DFT results

cubic BaMg$_3$O$_4$ (Pm$\bar{3}$m, cubic) by DFT (LDA) => shear modulus (Hill average) 65.25 GPa, Young's modulus (Hill average) 165.7 GPa, highest zone-centre vibration of the computed cell 594.1 cm⁻¹, Poisson's ratio (Hill average) 0.270, longitudinal speed of sound in a polycrystal 6.945 km/s, transverse speed of sound in a polycrystal 3.901 km/s
tetragonal Hf$_3$Fe$_2$Ni (P4/mmm, tetragonal) by HISS => density of states within about 0.4 eV of the Fermi level 0.396 states/eV per atom
trigonal Nb$_2$Si$_3$C$_5$ (P3m1, trigonal) by hybrid DFT (HSE06) => computed band gap 0.0 eV
tetragonal Ta$_2$Se (P4/nmm, tetragonal), +2% biaxial strain parallel to (001) by HISS => computed band gap 0.0 eV [measured: unstrained Ta2Se (P4/nmm): band gap 0 eV (a metal, no gap)]
tetragonal DyMn$_2$GeSi (I4mm, tetragonal) by hybrid DFT (HSE06) (remark: doubtful) => volume 18 Å³ per atom
monoclinic Cu$_4$AgIn (C2/m, monoclinic), lattice parameters set to Au$_4$AgIn values by LDA (VWN) => density of states within about 0.2 eV of the Fermi level 0.351 states/eV per atom
rhombohedral rubidium niobate (RbNbO$_3$) (R3m, rhombohedral) by MACE-MPA-0 (machine-learned potential) => volume 14 Å³ per atom [measured: RbNbO3 (P-1): volume 17.24 Å³/atom (diffraction)]
trigonal Al$_6$As$_5$Sb (P3m1, trigonal) by DFT (r2SCAN) => volume 24 Å³ per atom
rhombohedral AlLaPtAu (R3m, rhombohedral) by HSE12s => computed band gap 0.0 eV
antifluorite dipotassium sulfide, uniaxial strain ε = +3% along [111] by PET-OMAD-S (machine-learned potential) => volume 33 Å³ per atom [measured: unstrained K2S (Fm-3m): volume 33.65 Å³/atom (diffraction)]
tetragonal MgTi$_2$Pd$_3$ (P4/mmm, tetragonal), lattice parameters set to MgSc$_2$Pd$_3$ values by DFT (LDA) => density of states within about 0.2 eV of the Fermi level 1.290 states/eV per atom, largest spin moment on one atom 0.000 μB
orthorhombic ordered Hg$_{0.75}$Zn$_{0.25}$Se$_{0.25}$Te$_{0.75}$ (Pmm2, orthorhombic), (001) plane strained biaxially by +2.4%, remaining dimensions unchanged by hybrid DFT (HSE06) => computed band gap 0.2 eV
trigonal Rh$_2$Ga$_2$Ge (P$\bar{3}$m1, trigonal) by hybrid DFT (HSE06) => volume 15 Å³ per atom
trigonal MgZn$_5$O$_6$ (P$\bar{3}$m1, trigonal), pressurized to 6 GPa by AM05+U => volume 9 Å³ per atom
MoPAs (C2/m) by DFT (LDA) => volume 15 Å³ per atom
tetragonal Ca$_2$AuSb (I4/mmm, tetragonal) by DFT-PBEsol => volume 25 Å³ per atom